Calculated properties

We ran DFT-PBEsol on Sn₂HfGeO₈ (Pmmm, No. 47) and found that its E_form is -2.12 eV per atom.

When MnLi₂Cl₄ (Cmmm, No. 65) (on the lattice of Li2CoCl4) is calculated with DFT-PBEsol, the highest spin magnetic moment among all atomic sites is 4.275 μ_B.

When polar orthorhombic zirconium(IV) oxide is calculated with MACE-MPA-0 (machine-learned potential), the volume per atom is 11.8 A^3/atom. In the lab, it shows a volume of 11.28 Å³/atom (diffraction).

When Zn₉Co₂K (P6/mmm, No. 191) is calculated with DFT-PBEsol, the volume per atom is 17.0 A^3/atom.

We ran DFT-PBEsol on AuCrO₂ (R3̄m, No. 166) (at 10 GPa) and found that its Voigt–Reuss–Hill shear modulus is 58.00 GPa, its isotropic Young's modulus in the Voigt–Reuss–Hill (VRH) scheme is 160.6 GPa, its elastic stiffness constant C11 is 319.5 GPa, its elastic stiffness constant C12 is 139.9 GPa, its elastic stiffness constant C13 is 186.2 GPa and its elastic stiffness constant C33 is 497.5 GPa.

When Al₂GaSc₂Sb₅ (Cm, No. 8) is calculated with PET-OMat-S+D3(BJ) (machine-learned potential), the volume per atom is 31.1 A^3/atom.

When ScGaAl6N8 (C2/m) is calculated with MACE-MPA-0 (machine-learned potential) (remark: without LO-TO splitting), the top zone-centre optical mode is 767 1/cm.

When LiHTaNbO₆ (R3, No. 146) is calculated with DFT-PBE, the E_form is -2.25 eV per atom.

When Li6CSe (P-6m2) is calculated with AM05, the volume per atom is 13.5 A^3/atom.

When TiMoN2 (P-6m2) is calculated with PET-OMat-S (machine-learned potential), the v_t (polycrystal) is 5.040 km/s and the elastic Debye temperature θ_D is 774.4 K.

We ran MACE-MPA-0 (machine-learned potential) on Ga₄N (P4̄3m, No. 215) and found that its E_form is 0.08 eV per atom.

We ran DFT (LDA) on SnNi₂Sc₂ (P4/mbm, No. 127) and found that its DOS within ~0.2 eV of E_F is 0.685 states/eV per atom.

When B₄NP₃ (R3m, No. 160) is calculated with GFN1-xTB (tight binding) (remark: without LO-TO splitting), the top zone-centre optical mode is 933 1/cm.

When CrZrNbN₃ (I4mm, No. 107) is calculated with MACE-MPA-0 (machine-learned potential), the E_form is -1.00 eV per atom.

We ran DFT-PBE on ZnCdMgO₃ (Imm2, No. 44) (-1.5% uniaxial strain along [100]) and found that its longest O bond length in the first coordination shell is 2.218 Å and its mean strain normal to the load axis is 0.513 %.

When AlB2-type HfB2 (P6/mmm) (-1.5% uniaxial strain along [0001]) is calculated with DFT-PBEsol, the volume per atom is 9.6 A^3/atom. In experiments on unstrained HfB2 (P6/mmm), the volume is 9.90 Å³/atom (diffraction).

When K2SnCl6 (Fm-3m) (at 1 GPa) is calculated with DFT-PBEsol, the conduction-band effective mass is 0.40 m_e.

We ran DFT-r2SCAN on ordered Ga₀.₂₅Al₀.₇₅N (Cc, No. 9) and found that its orientationally averaged effective hole mass (harmonic average) is 0.614 m_e.

We ran DFT-r2SCAN on titanium orthosilicate (Cmmm, No. 65) (remark: doubtful: two programs disagree under PBEsol) and found that its lowest optical-branch frequency at the BZ center (negative for an imaginary mode) is 153.6 1/cm.

We ran DFT-PBE on Mg₃PAs (Cmme, No. 67) (-3% biaxial strain in the (100) plane) and found that its longest As bond length in the first coordination shell is 2.664 Å and its out-of-plane strain normal to (100) is 1.799 %.

We ran WC on rock-salt SnSe (Fm-3m) and found that its computed band-gap energy is 0.00 eV. Measurements on SnSe (orthorhombic GeS type, Pnma) find a band gap of 0.9 eV.

When cobalt monoaluminide (P6̄m2, No. 187) is calculated with revPBE, the net magnetic moment μ is 0.35 μB per atom.

When B2 RhAl (Pm-3m) is calculated with DFT-PBE (remark: without LO-TO splitting), the top zone-centre optical mode is 288 1/cm.

When RuOs (Cmmm) (on the lattice of RuFe) is calculated with DFT-PBE, the mean NN distance is 2.553 Å and the average of the 14 shortest interatomic distances from the Os site is 2.753 Å.